| crystal | symmetry | system | functional | remark | result | measured |
|---|---|---|---|---|---|---|
| MoO₈Pb₂W | I4̄ | uniaxial [110] strain of -3%, laterally clamped | PBEsol | - | calculated band gap 2.54 eV | - |
| pentlandite Co₉S₈ | - | (110) biaxial strain, ε = +0.75% | MACE-MPA-0 (machine-learned potential) | - | energy relative to the unstrained cell 1.086 meV/atom; mean in-plane stress, positive in tension 1.673 GPa | - |
| Na₂NbO₆Ta | R3 | - | WC | doubtful: it includes the strain energy of another functional's geometry | formation energy -2.64 eV/atom | - |
| MoO₆W | Pm | - | PBE | doubtful: it includes the strain energy of another functional's geometry | energy relative to the P21/m order with 0% unlike pairs -1.892 meV/atom | - |
| BaSrHf2O6 | P4/mmm | +3.6% shear strain between [110] and [001] | PBEsol | - | calculated band gap 3.44 eV | - |
| TiTa2W3 | P2/m | +2.4% biaxial strain in the (100) plane | optB88-vdW | - | volume 17.2 Å³/atom | - |
| HgS₂Zn | P6₃mc | ε_[112̄0] = +2.4%, uniaxial | MACE-MPA-0+D3(BJ) (machine-learned potential) | - | volume 22.7 Å³/atom | - |
| Ba₄HfO₆ | R3̄c | - | PBE | - | volume 18.5 Å³/atom | - |
| F₆K₂Si | Fm3̄m | (111) biaxial strain, ε = +1% | HSE06@PBE | - | calculated smallest direct gap 10.37 eV | unstrained F6K2Si (Fm-3m): optical gap 9.6 eV (powder, 7.3 K, exciton peak in synchrotron VUV luminescence excitation spectrum) |
| rutile-type O₂Si | - | at 4 GPa | PBEsol | - | lattice constant a 4.172 Å; lattice constant c 2.676 Å; density 4.285 g/cm³; mean distance to the nearest neighbour 1.763 Å; shortest distance from O to its first shell of neighbours 1.763 Å; longest distance from O to its first shell of neighbours 1.802 Å | O2Si (stishovite, P42/mnm): density 4.29 g/cm³ (quenched, zero pressure); O2Si (stishovite, P42/mnm) at ambient pressure: a = 4.179, c = 2.665 Å (298 K, X-ray diffraction) |
| WSSe | - | sheet | LDA | - | ionization potential 5.61 eV | - |
| STeW | P1 | - | PBE+D3(BJ) | - | density 8.860 g/cm³; mean distance to the nearest neighbour 2.510 Å; lattice constant a 6.606 Å; lattice constant b 6.632 Å; lattice constant c 7.752 Å | - |
| Al₃N₈Ta₃ | Pm | - | PET-OMat-S+D3(BJ) (machine-learned potential) | - | volume 13.2 Å³/atom | - |
| AuAlCl2Br2 | Cm | - | PBEsol+D3(BJ) | doubtful: it includes the strain energy of another functional's geometry | formation energy -0.93 eV/atom | - |
| F₂Ge | P2₁2₁2₁ | - | PET-MAD-S 1.6 (machine-learned potential) | - | volume 16.7 Å³/atom | volume 16.73 Å³/atom (diffraction) |
| CdS₂Zn | P3m1 | ε_[0001] = +1%, uniaxial | PBEsol | - | lattice constant a 3.920 Å; lattice constant c 19.75 Å; density 4.585 g/cm³; mean distance to the nearest neighbour 2.386 Å; shortest distance from Zn to its first shell of neighbours 2.321 Å; longest distance from Zn to its first shell of neighbours 2.378 Å | - |
| Bi4SSe3Te2 | - | sheet | PBEsol | - | electron affinity 4.99 eV | - |
| PbRhAs2 | R3m | at 4 GPa | PBEsol | - | volume 23.7 Å³/atom | - |
| MoN₃Zr₂ | P3̄m1 | ε_[0001] = -1.6%, uniaxial | PBE | - | density of states within about 0.2 eV of the Fermi level 0.514 states/eV per atom | - |
| Hf₂NO | R3̄m | - | PBEsol | - | density 13.95 g/cm³; mean distance to the nearest neighbour 2.234 Å; lattice constant a 3.208 Å; lattice constant c 15.51 Å; mean distance from the N site to its 6 nearest neighbours 2.208 Å | - |
| Al₃AsP₂ | P3m1 | - | PBEsol | - | lowest optical phonon at the zone centre (negative if imaginary) 75.05 cm⁻¹; mean electronic relative permittivity 8.678 | - |
| rhombohedral KNbO3 | R3m | - | r2SCAN | - | calculated smallest direct gap 3.674 eV | - |
| HfSi₄TiV₂ | R3m | lattice fixed to that of HfTa₂TiSi₄ | PBEsol | - | calculated band gap 0.00 eV | - |
| rock salt AsSn | - | - | PBEsol | - | volume 23.3 Å³/atom | - |